Compound & Space group & System & Method & Remark & Result & observed \\
\hline
SbAgSn2Al2 & P-6m2 & - & LDA & doubtful & electronic DOS in a window of about ±0.2 eV centered on the Fermi energy 0.344 states/eV per atom & - \\
strontium niobium titanium oxide (Sr$_{2}$NbTiO$_{6}$) & #123 & -1.5% (110) biaxial strain & GGA-PBEsol & doubtful: the k-mesh, or the interpolation on it, may be too coarse & electronic DOS in a window of about ±0.2 eV centered on the Fermi energy 0.186 states/eV per atom & - \\
zirconium tin sulfide (ZrSnS$_{4}$) & #10 & - & PBE+D3(BJ) & - & lattice parameter a 5.747 Å; unit cell dimension b 3.642 Å; cell parameter along the c axis 6.407 Å; calculated density 4.190 g/cm3; mean nearest-neighbour distance 2.557 Å; ∠(a, c) of the conventional cell 91.97 degrees & - \\
tantalum vanadium carbide (TaVC) & #156 & - & MACE-MPA-0 (machine-learned potential) & - & ΔE$_{f}$ -0.6 eV atom⁻¹ & - \\
As1 Ga1 In1 Sb1 & #160 & - & GGA-PBE & - & calculated density 5.286 g/cm3; mean nearest-neighbour distance 2.651 Å; lattice parameter a 4.381 Å; cell parameter along the c axis 21.61 Å; average In-site bond length (4 nearest neighbors) 2.748 Å & - \\
MnVP2 & P-3m1 & - & SevenNet-0 (machine-learned potential) & doubtful: it relaxed to a cell whose proportions differ from the given one's by over 8% & B$_{0}$ 145 GPa & - \\
intermetallic LiAg$_{2}$Al & #225 & - & PET-MAD-S 1.6 (machine-learned potential) & - & volume per atom 16 Å³/atom & volume 15.74 Å³/atom (diffraction) \\
MgNi2Si & P63/mmc & - & vdW-DF-cx & - & electronic DOS in a window of about ±0.2 eV centered on the Fermi energy 0.533 states/eV per atom & - \\
B2 Ga1 N3 & #12 & - & r2SCAN+rVV10 & - & calculated minimum vertical band gap 2.860 eV & - \\
nickel(II) orthosilicate spinel & - & FM & LDA & - & calculated VBM–CBM gap 0.4 eV & - \\
cubic cesium lead tribromide & #221 & - & revTPSS & - & Voigt-Reuss-Hill Poisson ratio ν$_{VRH}$ 0.311; longitudinal sound velocity v$_{l}$ (polycrystalline) 2.626 km/s; polycrystalline transverse sound velocity 1.374 km/s; Debye temperature derived from elastic moduli 131.4 K & - \\
intermetallic Ag$_{5}$CuSn$_{2}$ & #25 & - & r²SCAN & - & electronic DOS in a window of about ±0.2 eV centered on the Fermi energy 0.249 states/eV per atom & - \\
tantalum niobium phosphide (Ta$_{3}$NbP$_{4}$) & #47 & - & LDA & - & electronic DOS in a window of about ±0.2 eV centered on the Fermi energy 0.660 states/eV per atom & - \\
tin silicide (SnSi$_{3}$) & #146 & lattice fixed to that of GeSi$_{3}$ & SCAN & - & calculated minimum vertical band gap 0.978 eV & - \\
M-YTaO4 & C2/c & - & HSE03 & - & calculated VBM–CBM gap 5.4 eV & band gap 5.0 eV (transmittance) \\
intermetallic Pd$_{2}$FeCo & #25 & - & RPBE & - & electronic DOS in a window of about ±0.2 eV centered on the Fermi energy 0.901 states/eV per atom; mean magnitude of the group velocity on the Fermi surface 3.036 10⁵ m/s; spin polarisation in the vicinity of the Fermi level -68.03 %; maximum spin magnetic moment on a single atom 2.977 Bohr magnetons & - \\